Computed values

SO$_2$ (space group P1, No. 1) | PET-MAD-S 1.6+D3(BJ) (machine-learned potential) (remark: without LO-TO splitting) | highest optical phonon frequency at Γ: 1310 cm⁻¹; vs experimental value: SO2 (Aea2): highest zone-centre phonon = 1322 cm⁻¹ (infrared absorption)
Zr2AlSiGe (space group Imm2) | PET-OMat-S (machine-learned potential) (remark: without LO-TO splitting) | highest optical phonon frequency at Γ: 382 cm⁻¹
Sr4Sc4In3Ga (space group I4mm), +2% uniaxial strain along [110], other dimensions held | r2SCAN (remark: without LO-TO splitting) | highest optical phonon frequency at Γ: 227 cm⁻¹
PtAu$_2$ (space group C2/m, No. 12), under uniaxial strain of +2.4% in the [100] direction, other dimensions fixed | PBEsol (remark: without LO-TO splitting) | highest optical phonon frequency at Γ: 156 cm⁻¹